DFT results

AM05 run on Ti2GaN MAX phase finished: lattice constant a = 2.973 Å, lattice constant c = 13.199 Å; vs measured: a = 3.004 Å (hexagonal)
B3LYP run on Bi2O2Se (bismuth oxyselenide) (I4/mmm) finished: volume = 19 Å³/atom; vs measured: volume 18.49 Å³/atom (diffraction)
rev-vdW-DF2 run on σ-Ta2Al (P4_2/mnm) finished: volume = 17 Å³/atom
HSEsol run on scheelite-type calcium tungstate finished: theoretical least direct gap = 5.78 eV